| formula | symmetry | case | observed | method | result |
|---|---|---|---|---|---|
| tetragonal W2AlB2 | P4/mbm | - | - | r2SCAN+rVV10 | net moment 0.00 μB/atom |
| hexagonal PdSiO2 | P63/mmc | - | - | r²SCAN | energy of formation -1.72 eV/atom |
| c-BN | - | - | volume = 5.91 Å³/atom (diffraction) | LDA | volume 5.7 Å³/atom |
| pyrite-type OsTe2 | - | temperature: 600, bands: hse06, doping: 21 | - | Boltzmann transport with scattering in proportion to the density of states (r2SCAN's bands fitted to HSE06's, with spin-orbit coupling) | Seebeck coefficient with 10²¹ holes per cm³ at 600 K, with scattering in proportion to the density of states 137 μV/K |
| (0 1 0)-oriented monoclinic ordered Hf0.25Ti0.75O2 surface | Cm | - | - | r2SCAN+rVV10 | ionization energy 7.15 eV |
| Cs2RbAg2GaS4 | P21/c | - | - | r2SCAN+rVV10 | density 4.05 g/cm³; energy above competing phases 38 meV/atom; cohesive energy 3.37 eV/atom |
| hexagonal BaPo | P63/mmc | temperature: 900, bands: hse06, carriers: electrons, doping: 19 | - | r2SCAN's bands fitted to HSE06's (with spin-orbit coupling) | band gap of the bands used, in HSE06 with spin-orbit coupling 1.33 eV |
| orthorhombic Y3N2F2 | Cmcm | - | - | r2SCAN+D4 | density 5.22 g/cm³; energy above competing phases 268 meV/atom; states at Fermi level 0.24 per eV per atom |
| monoclinic TlGaO2 | C2 | - | - | a fit to the RPA's screening (on r2SCAN's bands) | inverse range of the screening 1.31 Å⁻¹ |
| cubic Sb2O3 | - | - | - | r²SCAN | net moment 0.00 μB/atom |
| HeB12 | R-3m | - | - | r²SCAN | density 2.49 g/cm³; cohesive energy 5.60 eV/atom |
| hexagonal AsP | P63mc | orbitals: As P | - | r2SCAN+D4 | share of As p at the bottom of a free layer's empty states 40 %; share of P s at the bottom of a free layer's empty states 6 %; share of P p at the bottom of a free layer's empty states 39 % |